According to r2SCAN+rVV10, KAg$_{2}$VS$_{4}$ [I-42m] has a magnetic moment of 0.00 μ_B/atom.

According to r2SCAN meta-GGA, Li2CoW2O8 [P-1] has a magnetic moment of 0.00 μ_B/atom.

Experiment gives ScNi2 (Fd-3m) a formation enthalpy of -129 kJ/mol (powder, direct synthesis calorimetry). According to DFT (PBE), C15 ScNi$_{2}$ has an E$_{f}$ of -0.53 eV atom⁻¹.

According to r2SCAN+rVV10, Sr2CuAlO4 [Fmm2] has a calculated electronic band gap of 2.43 eV.

According to r2SCAN meta-GGA, GdPd$_{2}$Pb [Fm-3m] (remark: the magnetic order is undecided) has a maximum local moment m$_{max}$ of 7.07 μ_B, a volume magnetization μ$_{0M}$ of 0.00 T, a modulus of the electron spin polarization P(E$_{F}$) of 0.0 % and a ferromagnetic stabilization energy relative to the lowest competing magnetic order of -3 meV per magnetic atom.

According to HSE06 hybrid DFT, MgSc$_{2}$O$_{4}$ [Cmcm] has a calculated direct gap E$_{g}$^dir of 4.90 eV.

In the lab, AcOBr (P4/nmm) shows a density of 7.9 g/cm³ (tetragonal, 298 K). According to r2SCAN+D4, AcOBr (actinium oxybromide) [P4/nmm] has a calculated density of 7.79 g/cm3 and an energy above the convex hull of competing phases of -209 meV atom⁻¹.

According to HSE06 hybrid DFT, Hf5N4S4 [P2/m] has a magnetic moment of 0.00 μ_B/atom.